Within PBEsol, Ru3PbO8 (space group Cmmm) (-1% (001) biaxial strain) is found to have a mean atomic volume of 11 Å³/atom.
Within PBE, Co2Nd5As (space group I4/mcm) is found to have a mean atomic volume of 25 Å³/atom.
Within rev-vdW-DF2, SnFeN2 (space group P3m1) is found to have a mean atomic volume of 13 Å³/atom.
CuGe3Se3Te (space group P4/mmm) was studied in MACE-MPA-0 (machine-learned potential), where its mean atomic volume equals 22 Å³/atom.
BiCuAu (space group P4/nmm) was studied in PBE, where its mean atomic volume equals 21 Å³/atom.
W6Ta (space group C2/m) (-1.2% (001) biaxial strain) was studied in GFN1-xTB (tight binding), where its mean atomic volume equals 16 Å³/atom.
Within GFN1-xTB (tight binding), Ga2Al5As7 (space group C2) (C2 order with 52% unlike pairs) is found to have a mean atomic volume of 22 Å³/atom.
SnSi4Ge5 (space group Cm) (ε_[001] = +4.5%, uniaxial) was studied in SevenNet-l3i5 (machine-learned potential), where its mean atomic volume equals 24 Å³/atom.
Within PBEsol, cubic boron nitride is found to have a mean atomic volume of 6 Å³/atom. Experimentally, it has a volume of 5.91 Å³/atom (diffraction).
CuSmBiO4 (space group I4mm) (ε_[100] = +0.8%, uniaxial) was studied in PET-OMat-S (machine-learned potential), where its mean atomic volume equals 14 Å³/atom.
WSTe (space group P-6m2) was studied in LDA, where its mean atomic volume equals 20 Å³/atom.
Within PBEsol, Ta7HfN8 (space group Cmmm) is found to have a mean atomic volume of 11 Å³/atom.